How well do first-principles methods describe PdC6N2H18Cl2 (C2/m)?

### Volume
| source | value | notes |
|---|---|---|
| r2SCAN+rVV10 | 9.235 Å³/atom | calculated |
| rVV10 | 9.352 Å³/atom | calculated |
| lab | 9.79 Å³/atom | diffraction |